Computed values

tetragonal Cs₂KNiF₆ [I4/mmm, No. 139] | r2SCAN+U | computed direct gap E_g^dir 1.26 eV
trigonal LaLuGe₂Cl₁₄ [P3, No. 143] | HSEsol | computed direct gap E_g^dir 6.02 eV | density 2.30 g cm⁻³ | energy relative to competing phases 33 meV atom⁻¹
perovskite YTiO₃ | HSE06+D3 | computed direct gap E_g^dir 2.13 eV | density 5.48 g cm⁻³ [experimental value: band gap 1.0 eV (perovskite, Mott insulator)]
triclinic ordered SO₃I₂Cl₂ [P1̄, No. 2] | hybrid DFT (HSE06) | computed direct gap E_g^dir 2.87 eV
monoclinic Rb₃TlH₆ [P2₁/c, No. 14] | DFT (r2SCAN) | computed direct gap E_g^dir 1.40 eV
tetragonal BaMg₄GeSb₂ [P4/mmm, No. 123] | HSEsol | computed direct gap E_g^dir 0.69 eV | density 4.28 g cm⁻³ | energy relative to competing phases 25 meV atom⁻¹
monoclinic Y₂TaReN₆ [Pc, No. 7] | hybrid DFT (HSE06) | computed direct gap E_g^dir 1.77 eV
Na2LuBiS4 [R-3m] | hybrid DFT (HSE06) | computed direct gap E_g^dir 2.61 eV
VMoO5 [P4/n] | r2SCAN+U | computed direct gap E_g^dir 1.86 eV [experimental value: band gap 1.6 eV (photoacoustic spectroscopy)]
trigonal LiSnTeI [P3m1, No. 156] | hybrid DFT (HSE06) | computed direct gap E_g^dir 0.78 eV
CsFe2F7 [Amm2] | r2SCAN+U | computed direct gap E_g^dir 3.94 eV
orthorhombic BeHCl [C222₁, No. 20] | hybrid DFT (HSE06) | computed direct gap E_g^dir 7.02 eV
orthorhombic TlBaBiSnTe₅ [Cmc2₁, No. 36] | hybrid DFT (HSE06) | computed direct gap E_g^dir 0.17 eV
tetragonal Cs₂TaOI₅ [I4mm, No. 107] | hybrid DFT (HSE06) | computed direct gap E_g^dir 1.91 eV
Sm2BeB2O7 [P212121] | hybrid DFT (HSE06) (remark: 4f levels left out) | computed direct gap E_g^dir 6.95 eV
hexagonal KAgTe [P6₃/mmc, No. 194] | DFT (r2SCAN) | computed direct gap E_g^dir 0.94 eV